Computed values

CuInO2 (space group P4mm) by PBEsol+U → atomic volume 12 Å3/atom [expt.: CuInO2 (R-3m): volume 13.60 Å³/atom (diffraction)]
HfSiC₂ (space group P3m1) by PBE → atomic volume 13 Å3/atom
GaAl₅N₃P₃ (space group Cm), -0.5% isotropic strain within the (001) plane by PBEsol → atomic volume 15 Å3/atom
B2 CoFe (space group Pm-3m), -2% isotropic strain within the (001) plane by SevenNet-l3i5 (machine-learned potential) → atomic volume 11 Å3/atom [expt.: unstrained CoFe (Pm-3m): volume 11.66 Å³/atom (diffraction)]
Ga2AlAs3 (space group P3m1), +3% biaxial strain in the (0001) plane by PBEsol → atomic volume 24 Å3/atom
RuCoSi₂ (space group P4/mmm) by TPSS → atomic volume 11 Å3/atom
GeSnSSe (space group Amm2), at p = 6 GPa by CHGNet 0.3.0 (machine-learned potential) → atomic volume 21 Å3/atom
Mn3Pd4NiGe2 (space group R-3m) by PBE → atomic volume 15 Å3/atom